1. SnZnS₂ in P6̄m2, #187: DFT-LDA volume per atom 25.7 Å^3/atom
2. wurtzite zinc telluride: HSE06@PBE theoretical minimum direct energy gap 2.252 eV; vs experimental value: ZnTe (P63mc): band gap = 2.3 eV (nanostructure, micro-photoluminescence of single nanowires at room temperature)
3. lutetium oxide in R3̄c, #167: revPBE+D3(BJ) (remark: doubtful: it includes the strain energy of another functional's geometry) formation energy per atom -3.68 eV/atom; vs experimental value: Lu2O3 (cubic, Ia-3): formation enthalpy = -1878.2 kJ/mol (298 K)
4. CuFeC₂O₆ in R3̄, #148, -2.25% biaxial strain parallel to (0001), zero out-of-plane strain: B3LYP magnetic moment 0.50 μ_B/atom
5. B1 lanthanum arsenide, -3% biaxial strain parallel to (001), zero out-of-plane strain: DFT (PBEsol) (remark: without LO-TO splitting) highest phonon wavenumber at q = 0 (without LO–TO splitting) 163 cm⁻¹
6. SrHfSb₂Se₂ in P4mm, #99, at the lattice parameters of SrHfSb₂Te₂: r2SCAN meta-GGA (remark: without LO-TO splitting) highest phonon wavenumber at q = 0 (without LO–TO splitting) 170 cm⁻¹
7. Fe₃Ni₂ in Immm, #71: WC mean density of states in a window of roughly ±0.2 eV centred on EF 0.889 states/eV per atom, spin polarization near EF -48.23 %, maximum spin magnetic moment on a single atom 2.612 Bohr magnetons; vs experimental value: Fe0.6Ni0.4 (alloy, Fm-3m): ordered moment = 2.44 μB (polycrystal, for Fe, 298 K, disordered, neutron scattering)
8. InBSb₂ in R3m, #160: MACE-MPA-0 (machine-learned potential) lowest q = 0 optical phonon frequency ν_opt (minus sign if imaginary) 52.99 cm⁻¹
9. cubic Laves phase CaPd₂, under 6 GPa pressure: DFT (PBE) mean density of states in a window of roughly ±0.2 eV centred on EF 0.566 states/eV per atom
10. Ga₃AlP₂As₂ in R3m, #160: PET-OMat-S (machine-learned potential) volume per atom 22.2 Å^3/atom
11. ScInAl₂N₄ in P4̄2m, #111: r2SCANh theoretical minimum direct energy gap 3.783 eV
12. Li₇Ag₂N₃ in R3̄m, #166, strained +3.6% in shear between [11̄00] and [0001]: DFT (PBE) total energy per atom referenced to zero strain 1.093 meV atom⁻¹, σ_shear 0.822 GPa
13. Al2AsSb in R3m, +1.5% biaxial strain in the (0001) plane: PBEsol0 theoretical minimum direct energy gap 1.706 eV
14. PbSrTi₂O₆ in Fm3̄m, #225: DFT (PBEsol) theoretical minimum direct energy gap 1.986 eV
15. CsKHfF₆ in P3m1, #156, biaxially strained by +2.4% in the (0001) plane: DFT (PBE) volume per atom 19.4 Å^3/atom
16. MnFeCo₃Ni₃ in P4̄m2, #115, biaxially strained by -1% in the (001) plane: r2SCAN meta-GGA cell parameter a 3.471 Å, c lattice constant 7.379 Å, crystallographic density Dx 8.659 g/cm3, mean NN distance 2.455 Å, shortest bond length from Co to its first coordination sphere 2.455 Å, maximum first-shell Co–neighbour separation r_max 2.557 Å